DFT results

DFT-PBE predicts that Fe$_{4}$O$_{9}$Ta$_{2}$ (space group P$\bar{3}$c1) (+0.75% biaxial strain in the (0001) plane) has a perpendicular strain ε$_{⊥}$ along the (0001) normal of -0.768 %.
When HfO4Si (I41/amd) at ambient pressure is measured, the highest zone-centre phonon is 1018 cm⁻¹ (Raman spectroscopy). DFT-PBEsol predicts that HfO$_{4}$Si (space group Cmmm) (at 4.5 GPa) (remark: without LO-TO splitting) has a highest Γ-point phonon frequency of 874 cm^-1.
PBE+U gives Mn$_{2}$O$_{13}$Sb$_{2}$Sn$_{4}$ (space group Imm2) a magnetic moment of 0.29 μ_B/atom.
WC gives Ag$_{3}$Ni (space group P4/mmm) (-1.5% uniaxial strain along [110], other dimensions held) (remark: doubtful) an electronic DOS in a window of about ±0.2 eV centered on the Fermi energy of 0.546 states/eV per atom.
GFN1-xTB (tight binding) gives SiSn (space group Pm-3m) (at 2 GPa) an enthalpy relative to the I$\bar{4}$m2 phase of 46.96 meV/atom.
DFT-PBEsol gives AsGaP$_{2}$Se$_{6}$ (space group P2$_{1}$) (+2% biaxial strain in the (100) plane, other dimensions held) an energy relative to the unstrained structure of 1.926 meV/atom and a mean in-plane stress σ$_{∥}$ (positive = tensile) of 0.669 GPa.
DFT-PBEsol predicts that ordered Hf$_{0.8}$Zr$_{0.2}$N (space group I4/mmm) (+2% biaxial strain in the (001) plane, other dimensions held) has a calculated energy gap of 0.00 eV.
revTPSS predicts that HgF (space group I4/mmm) has a calculated minimum vertical band gap of 2.449 eV.
DFT-PBEsol predicts that Ag$_{3}$F$_{8}$H$_{4}$Li (space group R$\bar{3}$m) (at 6 GPa) has an a-axis lattice constant of 6.653 angstrom, a volumetric mass density of 4.580 g/cm3, a mean nearest-neighbor separation of 1.399 angstrom, a shortest H nearest-neighbour distance of 1.107 angstrom, a maximum distance from H to its first-shell neighbors of 1.140 angstrom and a ΔV/V$_{0}$ of -10.81 %.
DFT (r2SCAN) gives InGa2AlP4 (space group R3m) an a-axis lattice constant of 3.937 angstrom, a lattice constant c of 77.47 angstrom, a volumetric mass density of 3.882 g/cm3 and a mean nearest-neighbor separation of 2.389 angstrom.
DFT (r2SCAN) predicts that Sr2HfZrO6 (space group Pmm2) (remark: doubtful) has a hole conductivity effective mass (directional harmonic mean) of 1.254 m_e.
Experimentally, Mn4N (Pm-3m) has a volume of 11.57 Å³/atom (diffraction). PET-OMat-S (machine-learned potential) predicts that Mn4N (space group P-43m) has a V/N of 11.2 Å³ per atom.